1. monoclinic LiSmO₂ in No. 14: r²SCAN average volume per atom 11.8 Å^3/atom
2. hexagonal GdBrCl in No. 186: r2SCAN+rVV10 magnetization M 0.00 Bohr magnetons per atom
3. YAuGe in P63mc: r²SCAN average volume per atom 20.9 Å^3/atom; vs observed: volume 20.52 Å³/atom (diffraction)
4. Fe2OBr4 in P-1: r2SCAN+U+rVV10 heat of formation -0.80 eV atom⁻¹